Calculated properties

monoclinic Sn2AsSe4 (No. 9) / r2SCAN+rVV10 / cell volume per atom 27.2 Å³/atom
triclinic ICl2 (No. 1) / r2SCAN+rVV10 / cell volume per atom 34.1 Å³/atom
rhombohedral Fe17Pr2C3 (No. 166) / r²SCAN / cell volume per atom 12.9 Å³/atom
Nb4Cr2Si5 (Ibam) / r²SCAN / cell volume per atom 14.5 Å³/atom
Zr3CN2 (Immm) / r²SCAN / cell volume per atom 12.4 Å³/atom
monoclinic Bi2O5P (No. 15) / r²SCAN / cell volume per atom 16.7 Å³/atom
Sr2MgPuO6 (P21/c) / r2SCAN+U / cell volume per atom 13.6 Å³/atom
orthorhombic TiRb2CsCl6 (No. 59) / r2SCAN+U+rVV10 / cell volume per atom 35.5 Å³/atom
tetragonal Pt6HfY (No. 123) / r²SCAN / cell volume per atom 16.6 Å³/atom
Ca2Cu5Zn12 (R-3m) / r²SCAN / cell volume per atom 15.0 Å³/atom
Na4Y3ScO8 (R-3m) / r²SCAN / cell volume per atom 13.2 Å³/atom
tetragonal ordered Hf0.5Ti0.5Pd (No. 123) / r²SCAN / cell volume per atom 16.7 Å³/atom
Au3Sb (Pmmn) / r²SCAN / cell volume per atom 20.5 Å³/atom
monoclinic MoWTi2C3 (No. 8) / r²SCAN / cell volume per atom 11.3 Å³/atom
hexagonal Sn5Ti6 / r²SCAN / cell volume per atom 19.3 Å³/atom; vs measured: volume 19.16 Å³/atom (diffraction)
rhombohedral GaCu2IrSc4 (No. 166) / r²SCAN / cell volume per atom 17.3 Å³/atom